Simulation summary

Within HSE06, on the structure from r²SCAN+rVV10, silicon ditelluride (SiTe₂) (I4̄2d) is found to have a high-frequency dielectric constant (HSE06) of 7.74.
Within isotropic Eliashberg theory in r²SCAN, Nb₃Ti (P2/m) is found to have a Tc from the isotropic Eliashberg equations using r2SCAN with any SOC correction applied of 15.4 K.
Within r2SCAN meta-GGA, platinic sulfate (Pt(SO₄)₂) (C2/m) is found to have an electronic part of the relative permittivity at the r²SCAN level of 3.48.
Within strained cells' stresses (r²SCAN), Fe2TiSi (Fm-3m) (temperature: 900, bands: hse06, carriers: holes, doping: 19) is found to have an AMSET input longitudinal modulus of 480 GPa.
Within GGA-PBEsol, ThAlGa₃BaN₆ (P1) is found to have a magnetization M of 0.00 Bohr magnetons per atom.
Nb₃CuO₈ (P1̄) was studied in GGA-PBEsol, where its volume equals 13.6 Å3/atom. Experiment gives Nb3CuO8 (P21/c) a volume of 11.67 Å³/atom (diffraction).
Sr₄Ba₂Ge₃N₄ (Ccce) was studied in a learned potential, on a structure that the potential relaxed and DFT didn't, where its MLIP-relaxed volume (no DFT relaxation) equals 25.12 Å3/atom, its formation energy from a machine-learning potential on its own relaxed structure without DFT relaxation equals -0.663 eV per atom and its MLP-predicted formation energy with respect to competing phases for a structure relaxed by the MLP only, without DFT equals 65 meV atom⁻¹.
Al₅LiS₈ (I4̄m2) was studied in time-dependent r²SCAN, where its main EELS peak energy (TDDFT) equals 18.3 eV.